PBE+D3(BJ) predicts that NbSe2 (space group R-3m, no. 166) has a volume of 21.3 Å³/atom. Experimentally, NbSe2 (P-6m2) has a volume of 22.24 Å³/atom (diffraction).

PET-OMat-S (machine-learned potential) predicts that ZrTiO4 (space group P21) (+3% uniaxial strain along [010]) has a volume of 11.0 Å³/atom.

DFT-LDA gives cubic ZnS (+1.2% biaxial strain in the (001) plane) a volume of 18.7 Å³/atom. In the lab, unstrained ZnS (F-43m) shows a volume of 20.51 Å³/atom (diffraction).

r²SCAN gives Ca2ZnN2 (space group I4/mmm, no. 139) (+2.4% uniaxial strain along [110]) a volume of 16.2 Å³/atom. In experiments on unstrained Ca2ZnN2 (I4/mmm), the volume is 16.26 Å³/atom (diffraction).

PBE+U gives K3VSi2O7 (space group Cmcm, no. 63) a volume of 14.3 Å³/atom.

DFT-LDA predicts that Sr2ZrNbO6 (space group I4/m, no. 87) (+1.2% biaxial strain in the (100) plane) has a volume of 13.2 Å³/atom.

PET-MAD-S 1.6+D3(BJ) (machine-learned potential) predicts that alpha-CuInSe2 has a volume of 24.2 Å³/atom. Measurements on it find a volume of 24.30 Å³/atom (293 K, diffraction).

SevenNet-l3i5 (machine-learned potential) predicts that ordered K0.5Li0.5TaO3 (space group R3, no. 146) (-0.75% biaxial strain in the (0001) plane) has a volume of 12.7 Å³/atom.